hexagonal close-packed ruthenium metal, (0001) biaxial strain, ε = +1%; optB88-vdW; volume per atom: 14 Å³/atom [measured: unstrained Ru (P63/mmc): volume = 13.55 Å³/atom (diffraction)]
AlB5N6 (space group Amm2), under 6 GPa; rev-vdW-DF2; volume per atom: 9 Å³/atom
NaLi5Mn3F18 (space group C2); PBE+U; volume per atom: 12 Å³/atom
GaBNP (space group P-6m2), (0001) biaxial strain, ε = +0.5%; PET-OMat-S+D3(BJ) (machine-learned potential); volume per atom: 16 Å³/atom
NiAl4 (space group R-3m); PBE; volume per atom: 15 Å³/atom
BST50 (space group P4/mmm); PBEsol; volume per atom: 12 Å³/atom
Nb3MoO6 (space group R3), +0.5% biaxial strain in the (0001) plane; CHGNet 0.3.0 (machine-learned potential); volume per atom: 12 Å³/atom
lutetium pyrosilicate (space group C2/m), -2.4% [100] uniaxial strain; PBEsol; volume per atom: 12 Å³/atom [measured: unstrained Lu2Si2O7 (C2/m): volume = 12.51 Å³/atom (293 K, diffraction)]
cupric iodide (space group P4/mmm); LDA; volume per atom: 36 Å³/atom
antimony(III) fluoride (space group Fm-3m); PBE; volume per atom: 11 Å³/atom [measured: SbF3 (Ama2): volume = 16.76 Å³/atom (diffraction)]
ordered MoS1.5Se0.5 (space group Pmn21); PET-MAD-S 1.6+D3(BJ) (machine-learned potential); volume per atom: 19 Å³/atom
ordered Sn1.5Ge1.5P4 (space group R3); revPBE+D3(BJ); volume per atom: 20 Å³/atom
bismuth(III) phosphate (space group Pbcn); r2SCAN; volume per atom: 12 Å³/atom [measured: BiPO4 (P21/m): volume = 13.44 Å³/atom (diffraction)]
FeCoPtNi (space group Pmmm), (001) biaxial strain, ε = +1%; PBE; volume per atom: 13 Å³/atom
ordered AlP0.5As0.5 (space group R3m); r2SCAN; volume per atom: 22 Å³/atom
Ge2InSbTe5 (space group P3m1), -0.8% [1-100] uniaxial strain; rev-vdW-DF2; volume per atom: 31 Å³/atom
Fe3CoB4 (space group C222); PBEsol; volume per atom: 8 Å³/atom
CoNiGeSi (space group Pmc21), (100) biaxial strain, ε = -0.75%; PET-OMAD-S (machine-learned potential); volume per atom: 12 Å³/atom
PdReS4 (space group P2/m); rev-vdW-DF2; volume per atom: 18 Å³/atom
2H delafossite copper indium oxide; vdW-DF-cx; volume per atom: 14 Å³/atom [measured: CuInO2 (R-3m): volume = 13.60 Å³/atom (diffraction)]
YScGa2O6 (space group P-3m1), -3% biaxial strain in the (10-10) plane; r2SCAN; volume per atom: 11 Å³/atom
YScAlN3 (space group P3m1); PET-OMat-S (machine-learned potential); volume per atom: 12 Å³/atom
ordered W0.5Mo0.5Se2 (space group P-6m2); GFN1-xTB (tight binding); volume per atom: 19 Å³/atom
HfGeSi2Se8 (space group P3m1); r2SCAN; volume per atom: 49 Å³/atom
ordered In0.5Al0.5Sb (space group P3m1); r2SCAN; volume per atom: 32 Å³/atom
GeSi2O6 (space group C2), (100) biaxial strain, ε = -0.75%; rigid-ion Morse (force field); volume per atom: 14 Å³/atom
MnHgSSe (space group P3m1), under 0.5 GPa; PET-OMat-S (machine-learned potential); volume per atom: 26 Å³/atom
ordered Si0.5Sn0.25Ge0.25 (space group P31m), (0001) biaxial strain, ε = -2%; r2SCAN; volume per atom: 23 Å³/atom
wurtzite indium(III) nitride; RPBE; volume per atom: 16 Å³/atom [measured: volume = 15.39 Å³/atom (diffraction)]
In2Ga2SSe3 (space group P3m1), (0001) biaxial strain, ε = -1%; PBE+D4; volume per atom: 26 Å³/atom
ordered In1.5Ga0.5S3 (space group R3), (0001) biaxial strain, ε = -1.5%; r2SCAN; volume per atom: 21 Å³/atom
In2GaP2As (space group Imm2), +0.75% biaxial strain in the (001) plane; PET-MAD-S 1.6+D3(BJ) (machine-learned potential); volume per atom: 25 Å³/atom